First-principles data

Pb2STe (R-3m), (11-20) surface, 4.4 Å film; r2SCAN; IP: 4.98 eV
MgZnO2 (P3m1), neutral Mg-on-Zn antisite, 36-atom cell, from the pure elements; PET-OMat-S (machine-learned potential); defect formation energy: -2.37 eV
rocksalt potassium fluoride(001) slab, 10.8 Å slab; PBEsol; E_surf: 0.19 J m⁻²
SnGeSi4N8 (Pm), neutral N vacancy (site 1 of 8), 28-atom cell, from the pure elements; PBE (remark: doubtful: it includes the strain energy of another functional's geometry); defect formation energy: 1.97 eV
aluminum(III) oxide (Al₂O₃) (R-3), (11-20) face, 9.6 Å slab; BLYP+D3(BJ); calculated energy gap: 3.84 eV [expt.: bulk Al2O3 (phase not stated): band gap = 8.8 eV (approximate)]
tetragonal barium iron arsenide(101) slab, 7.6 Å slab; PBE (remark: doubtful); calculated energy gap: 0.00 eV [expt.: bulk BaFe2As2 (phase not stated): band gap = 0 eV (a metal, no gap)]
Sr2PdAu3Ge4 (C222); vdW-DF-cx (remark: doubtful: it includes the strain energy of another functional's geometry); enthalpy of formation: -0.59 eV atom⁻¹
InAlSbAs (P3m1), neutral In vacancy (next to 4 Sb), 36-atom cell; LDA (remark: doubtful); total spin moment per cell: 0.090 Bohr magnetons; maximum local spin moment: 0.018 Bohr magnetons
MoGeSi (I4mm); PBE; unit-cell edge length a: 3.277 Å; unit-cell parameter c: 8.086 Å
FeNi₂ (Pmmm); EAM (force field) (remark: without LO-TO splitting); ω_max(Γ): 457 cm-1
ordered Ga₀.₅Al₀.₅N (P3m1); PBE0@PBE; calculated energy gap: 4.86 eV
chromium(III) tantalate (CrTaO₄) (Cmmm), neutral chromium-on-tantalum antisite defect, 24-atom supercell; PBE; electronic density of states near the Fermi level (within about 0.4 eV): 0.215 states/eV per atom; spin polarisation of the electronic states near the Fermi level: 100 %; total spin moment per cell: 13 Bohr magnetons; maximum local spin moment: 2.796 Bohr magnetons
AlGaNP (Pmn2₁); PBEsol (remark: doubtful); polycrystalline shear modulus in the Voigt-Reuss-Hill approximation: 56.61 GPa; VRH Young's modulus: 145.7 GPa; Poisson's ratio (Voigt–Reuss–Hill average): 0.287; empirical Vickers hardness estimate: 8.548 GPa; isotropic aggregate VP: 6.988 km s⁻¹; polycrystalline transverse sound velocity: 3.818 km s⁻¹
LuAsO4 (I41/amd); PBEsol; enthalpy of formation: -2.41 eV atom⁻¹
ordered Ge₁.₅Si₁.₅N₄ (R3), nitrogen-site selenium (next to 3 Ge), 1/16 substitution; PBE (remark: doubtful); total spin moment per cell: 0.037 Bohr magnetons; maximum local spin moment: 0.001 Bohr magnetons
HfZr₂N₃ (Immm); PET-OMat-S (machine-learned potential) (remark: without LO-TO splitting); ω_max(Γ): 486 cm-1
PbBi₄Te₇ (P-3m1), neutral tellurium-on-bismuth antisite defect (site 2 of 2), 36 atoms per supercell, pure elements as reference; PBE+D3(BJ); defect formation energy: 1.29 eV
Al₃In₂P₃Sb₂ (Cm); PET-MAD-S 1.6 (machine-learned potential); B0: 61 GPa
ZnCd5S6 (P31m); PBE; enthalpy of formation: -0.66 eV atom⁻¹
Janus SnSSe (P3m1); HSE06@PBE; calculated energy gap: 1.40 eV [expt.: SnSSe (alloy, P-3m1): band gap = 1.59 eV (nanostructure, diffuse reflectance)]
CdSnPbCl₆ (P312); PBEsol; density ρ: 4.304 g/cm³; mean NN distance: 2.685 Å; unit-cell edge length a: 6.970 Å; unit-cell parameter c: 5.970 Å; mean nearest-neighbour (NN) distance of tin for a coordination number of 6: 2.823 Å; mean nearest-neighbour (NN) distance of lead for a coordination number of 6: 2.872 Å
Si₃CGe₂(100) slab (I-4m2), 7.2 Å slab; PBEsol; workfunction: 4.73 eV
SnGe₄STe₄ (Cm), tellurium-site bromine (site 4 of 4), 1/12 substitution; LDA; substitutional energy: -0.19 eV
α′-Ag₃In(111) slab, 7.3 Å slab; PBE; mean NN distance: 2.974 Å; z_max − z_min of the slab's atomic positions: 5.254 Å; minimum interatomic distance: 2.962 Å
CdZn4S5 (R3m); r2SCAN; calculated energy gap: 2.17 eV [expt.: CdZn4S5 (alloy, F-43m): band gap = 3.25 eV (film, 190 nm, optical absorption)]
rocksalt zirconium(III) nitride(001) slab, 6.9 Å slab; PBE; mean NN distance: 2.229 Å; z_max − z_min of the slab's atomic positions: 4.742 Å; minimum interatomic distance: 2.159 Å
SiSeS (Ima2); PBE+D3(BJ); ΔH_mix relative to SiSe₂ (Ibam) and SiS₂ (Ibam): 4.295 meV per atom
PtPdNi₂(110) slab (Pmmm), 4.3 Å slab; EAM (force field); E_surf: 2.00 J m⁻²
ordered Si₀.₅Ge₀.₅ (C2/c), neutral germanium monovacancy, supercell size: 64 atoms, chemical potential limit: Si-rich; PBEsol; defect formation energy: 3.10 eV
CdIn₂SnO₆ (P-3m1), indium-site mercury, 12.5% Hg doping; r2SCAN+D3(BJ); unit-cell edge length a: 3.561 Å; unit-cell parameter c: 12.27 Å; average distance from the dopant site to its 5 nearest neighbors: 2.322 Å; relative change in mean atomic volume: 1.039 %
beta-tritin tetranitride(0001) slab, 6.9 Å slab; PBEsol (remark: doubtful: it includes the strain energy of another functional's geometry); E_surf: 1.63 J m⁻²
magnesium diiodide (MgI₂), freestanding sheet; HSE06; IP: 7.16 eV